| Formula | Symmetry | Case | lab value | Method | Remark | Result |
|---|---|---|---|---|---|---|
| VB | P2_1/m | - | VB (Cmcm): volume 9.43 Å³/atom (diffraction) | DFT-r2SCAN | - | volume 9.0 Å³/atom |
| Ni3Sn | P63/mmc | Be substituting for Sn, 1 in 6 | - | DFT-r2SCAN | - | density of states within about 0.4 eV of the Fermi level 0.956 states/eV per atom |
| AlSiP3 | Pnma | - | a = 5.861, b = 9.872, c = 6.088 Å (diffraction, on the paper's own axes) | DFT-r2SCAN | - | lattice constant a 5.881 Å; lattice constant b 9.883 Å; lattice constant c 6.103 Å |
| 4Hb-TaSe2 | - | - | - | optB86b-vdW | - | density of states within about 0.4 eV of the Fermi level 0.554 states/eV per atom |
| CdLiPSe4 | I-4 | - | - | DFT-HSE06 | - | calculated widest gap near the Fermi level 2.822 eV; calculated gap between filled and empty levels 2.822 eV |
| W2Hf2C3Si | P6_3/mmc | phosphorus replacing carbon (PC) (next to 6 W), 5.56% P doping | - | DFT-HSE06 | - | density of states within about 0.4 eV of the Fermi level 0.289 states/eV per atom |
| ordered Sb2Se1.5Te1.5 | Cm | arsenic replacing tellurium (AsTe) (site 2 of 3), site fraction 1/9 | - | PET-OMAD-S (machine-learned potential) | doubtful: it includes the strain energy of another functional's geometry | substitution energy 0.49 eV |
| Sr2As | I4/mmm | - | - | r2SCAN+D4 | - | volume 32.4 Å³/atom |